Simulation summary

At the DFT (r2SCAN) level, Na5As2H (P4mm) shows a cell volume per atom of 22.1 Å3/atom.
At the r2SCAN+rVV10 level, cubic iron disulfide shows a cell volume per atom of 13.0 Å3/atom. In the lab, it shows a volume of 13.24 Å³/atom (diffraction).